Computed values

tetragonal CaPdSn (space group P4/nmm) by r2SCAN+rVV10 → electronic DOS in a window of about ±0.2 eV centered on the Fermi energy 0.592 states/eV per atom
WV3S8 (space group P-6m2) by HSE06+D3(BJ) → cell volume per atom 16 Å^3/atom
trigonal Zn2Ga (space group P-3m1) by WC (remark: doubtful: the k-mesh, or the interpolation on it, may be too coarse) → electronic DOS in a window of about ±0.2 eV centered on the Fermi energy 0.263 states/eV per atom
trigonal NaGeO6I (space group P312), (0001) biaxial strain, ε = -3% by r²SCAN (remark: without LO-TO splitting) → highest phonon wavenumber at q = 0 (without LO–TO splitting) 743 cm-1
monoclinic Hf3TeS2H3Br3 (space group Cm) by MACE-MPA-0+D3(BJ) (machine-learned potential) → incompressibility 58 GPa
orthorhombic BaZn2O3 (space group Immm) by GGA-PBEsol → lowest Γ-point phonon frequency excluding acoustic modes (imaginary reported as negative) 88.59 cm-1
tetragonal Ti5Ni3 (space group P4/mmm) by WC → electronic DOS in a window of about ±0.2 eV centered on the Fermi energy 1.082 states/eV per atom
rhombohedral Zr3N2 (space group R3m) by r²SCAN → cell volume per atom 15 Å^3/atom
normal spinel magnesium aluminate, uniaxial [110] strain of -0.8% by PET-MAD-S 1.6 (machine-learned potential) → cell volume per atom 9 Å^3/atom [lab value: unstrained MgAl2O4 (Fd-3m): volume 9.87 Å³/atom (diffraction)]
HgTe (space group F-43m), -0.5% uniaxial strain along [110] by TM → strain energy 0.062 meV/atom, uniaxial stress σ (positive in tension) -0.129 GPa
rhombohedral ordered Ga0.5Al0.5Sb (space group R3m) by GGA-PBEsol (remark: without LO-TO splitting) → highest phonon wavenumber at q = 0 (without LO–TO splitting) 322 cm-1
orthorhombic AgSbS (space group Pnma) by GGA-PBEsol (remark: without LO-TO splitting) → highest phonon wavenumber at q = 0 (without LO–TO splitting) 341 cm-1
orthorhombic HgBe3Te4 (space group Amm2) by GGA-PBEsol → cell volume per atom 25 Å^3/atom
Ag2Ga2SSe3 (space group C2), +1.6% biaxial strain in the (001) plane by DD-r2SCANH → calculated Eg (direct) 1.732 eV
rock-salt TiN (space group Fm-3m) by r2SCAN+SOC → electronic DOS in a window of about ±0.2 eV centered on the Fermi energy 0.409 states/eV per atom
trigonal Al3P2As (space group P3m1), at a pressure of 1 GPa by r²SCAN (remark: without LO-TO splitting) → highest phonon wavenumber at q = 0 (without LO–TO splitting) 450 cm-1
tetragonal W2Ti2CuAl3 (space group P4mm) by GGA-PBEsol (remark: without LO-TO splitting) → highest phonon wavenumber at q = 0 (without LO–TO splitting) 371 cm-1
corundum-type gallium oxide, (10-10) in-plane biaxial strain of +3%, no out-of-plane cell relaxation by HSE06+BSE → n_BSE(589 nm) 2.110 [lab value: Ga2O3 (R-3c): refractive index 2.01 (film, 269 nm, at 633 nm, spectroscopic ellipsometry)]
In2AlP2As (space group I-4m2), -0.8% biaxial strain in the (001) plane by r²SCAN → lattice strain Δd/d0 of the (001) planes 0.853 %
monoclinic Nb2V2CN3 (space group Pm) by r2SCAN+rVV10 → electronic DOS in a window of about ±0.2 eV centered on the Fermi energy 0.492 states/eV per atom
tetragonal ScCoRhSi2 (space group I-4m2) by HSE → incompressibility 177 GPa
monoclinic magnesium metasilicate (MgSiO3) (space group C2/m) by GGA-PBEsol → incompressibility 137 GPa [lab value: MgSiO3 (orthorhombic): bulk modulus 107.79 GPa (single crystal, 298 K, adiabatic, Hill average from single-crystal constants, Brillouin scattering)]
tetragonal strontium orthosilicate (Sr2SiO4) (space group I4/mmm) by GGA-PBEsol → lowest Γ-point phonon frequency excluding acoustic modes (imaginary reported as negative) 145.2 cm-1, mean electronic dielectric constant ε∞ 3.846, static refractive index n(0) averaged over directions 1.961, signed birefringence (nε − nω) -0.011 [lab value: Sr2SiO4 (phase not stated): refractive index 1.744 (at 486.1 nm, middle principal value)]
cubic Ru2GaGe (space group Fm-3m) by HSE → electronic DOS in a window of about ±0.2 eV centered on the Fermi energy 0.206 states/eV per atom, average band velocity magnitude at EF 10.47 10⁵ m/s